We ran DFT-PBEsol on Sc₃Au₃ZnSn₂ in Amm2 and found that its density of states within about 0.4 eV of the Fermi level is 0.449 states/eV per atom. We ran DFT-PBEsol on Ag₂AuSn₄ in C2/m and found that its density of states within about 0.4 eV of the Fermi level is 0.398 states/eV per atom. We ran DFT-HSE06 on the (010) surface of Sc6NiZn5 in Cmmm (6.9 Å film) and found that its computed band gap is 0.0 eV. We ran SevenNet-0+D3(BJ) (machine-learned potential) on the (1 0 0) face of Cs₂AsF₅ in I4mm (thickness t = 6.6 Å) and found that its surface energy is 0.3 J/m2. When the (001) surface of TaNiGe in Pnma (14.2 Å film) is calculated with DFT-PBEsol, the work function is 4.3 eV. We ran DFT-HSE06 on the point defect V_{Zn}⁰ (site 1 of 3) in Hg₂Zn₃S₃Se₂ in R3m (40-atom supercell, elemental reference states) (remark: doubtful: it includes the strain energy of another functional's geometry) and found that its formation energy is 3.5 eV. When the (1 0 0) face of AgCd₂AlO₄ in I4̄2m (thickness t = 10.1 Å) is calculated with DFT-HSE06, the electron affinity is 5.8 eV. We ran optPBE-vdW on Cd substituting for Ga in TaCuGa2 in P4/mmm (1 in 16) and found that its density of states within about 0.4 eV of the Fermi level is 0.244 states/eV per atom. We ran DFT-PBEsol on the (11-20) surface of CsLiSnCl6 in P312 (13.0 Å film) and found that its computed band gap is 1.5 eV. We ran DFT (LDA) on AlBN₂ in Pc (remark: doubtful: it includes the strain energy of another functional's geometry) and found that its formation energy is -1.6 eV/atom. When the (0 0 1) face of rock-salt scandium arsenide in Fm3̄m (thickness t = 16.2 Å) is calculated with DFT-PBEsol, the computed band gap is 0.0 eV. Measurements on bulk ScAs (Fm-3m) find a band gap of 0 eV (metallic, no gap). When the (010) surface of InGa3N3As in Cm (3.5 Å film) is calculated with DFT-r2SCAN, the electron affinity is 3.3 eV. When the point defect Mg_{Zn} in WZn₆ in Fm3̄m (1 out of 24) is calculated with DFT-r2SCAN, the substitution energy is 0.3 eV. We ran DFT-PBEsol on La4Pd3PtSi4 in C2 and found that its density of states within about 0.4 eV of the Fermi level is 0.674 states/eV per atom and its energy of mixing from LaPdSi and LaPtSi in the I41md structure is -1.576 meV/atom. When Mg2InBi in Pmmn is calculated with PET-OMAD-S (machine-learned potential), the volume is 25 Å³/atom. When the (001) surface of UMn4P2 in P42/mnm (5.4 Å film) is calculated with MACE-MPA-0 (machine-learned potential), the surface energy is 2.1 J/m2. We ran v2-sregTM on the point defect V_{Pd}⁰ in YPd₂Al₃ in P6/mmm (54-site supercell) and found that its density of states within about 0.4 eV of the Fermi level is 0.431 states/eV per atom. We ran optB88-vdW on the point defect V_{Te}⁰ (site 4 of 4) in Cu₃Ga₃Se₂Te₄ in Cc (24-site supercell) and found that its computed widest gap near the Fermi level is 0.216 eV and its computed gap between filled and empty levels is 0.216 eV. We ran DFT-PBEsol on the point defect Te_{Se} in Ag₂HgSiS₂Se₂ in C2 (1 out of 8) and found that its substitution energy is 0.4 eV. We ran DFT (LDA) on a two-dimensional crystal of Ti₂ZrMoSe₈ in C2/m (1-layer) and found that its density of states within about 0.2 eV of the Fermi level is 0.639 states/eV per atom and its largest spin moment on one atom is 0.002 μB. When the (112̄0) face of UBi₂O₆ in P3̄m1 (thickness t = 5.8 Å) is calculated with DFT-HSE06, the computed smallest direct gap is 3.224 eV. When the (100) surface of Ba2ThS6 in P42/nmc (10.9 Å film) is calculated with r2SCAN+SOC, the electron affinity is 3.1 eV. When a two-dimensional crystal of BiSbSeTe₂ in Cm (1-layer) is calculated with rev-vdW-DF2, the formation energy is -0.1 eV/atom. We ran mBEEF on the point defect V_{O}⁰ (next to 2 Al) in Ca₂AlO₄ in I4/mmm (35-site supercell) and found that its density of states within about 0.4 eV of the Fermi level is 0.593 states/eV per atom.